Crystal  Space group  System  Functional  Remark  Result  expt.
BaAg4As2  P42/mnm, no. 136  S atom occupying an As lattice site (S_As), 1 in 8  r2SCAN  -  cell parameter a 8.302 angstrom; c 4.370 angstrom; ⟨d⟩ from the doped site to its 6 NNs 2.847 angstrom; change in cell volume per atom -0.128 %  -
Li2OsCl6  R-3  sheet, 1 layer  r2SCAN+SOC  -  ionization energy 6.47 eV  -
BaMnPtO6  P312  -  HSE06  -  computed widest DOS gap near the Fermi level EF 1.842 eV; computed HOMO-LUMO gap 1.012 eV; largest on-site spin moment 2.867 μ_B  -
TiNb2WC2  Pm, no. 6  Si atom occupying a C lattice site (Si_C) (next to 5 Nb and 1 Ti), 1 in 8  PBEsol  -  density of electronic states g(E) within roughly 0.4 eV on either side of the Fermi level 0.545 states/eV per atom  -
ScSi2NbO8  I-4, no. 82  neutral vacant Nb site (Va_Nb), 48-atom cell, from the pure elements  SevenNet-0 (machine-learned potential)  -  formation energy 15.35 eV  -
Fe2Al3(001) surface  I4/mmm, no. 139  21.4 Å film  MACE-MPA-0 (machine-learned potential)  -  specific surface energy 1.14 J/m²  -
Ni6In2N  Fm-3m  (111) surface, 13.0 Å film  LDA  doubtful: it includes the strain energy of another functional's geometry  specific surface energy 1.73 J/m²  -
RbCaH3  Pm-3m, no. 221  -  HSE06  -  volume per atom 18.6 Å^3/atom  volume = 18.80 Å³/atom (diffraction)
SrMg2InSn  I4mm, no. 107  -  PET-MAD-S 1.6 (machine-learned potential)  -  bulk elastic modulus 38 GPa  -
CoPtNi3(11-20) surface  R3m, no. 160  7.7 Å film  HSE06  -  work function Φ 4.38 eV  -
Cs2SnCl6  P-3m1  (10-10) surface, 18.7 Å film  PBEsol  -  electron affinity (EA) 3.66 eV  -
MgScInS4  Imma, no. 74  -  HSE06  -  computed widest DOS gap near the Fermi level EF 1.701 eV; computed HOMO-LUMO gap 1.701 eV  -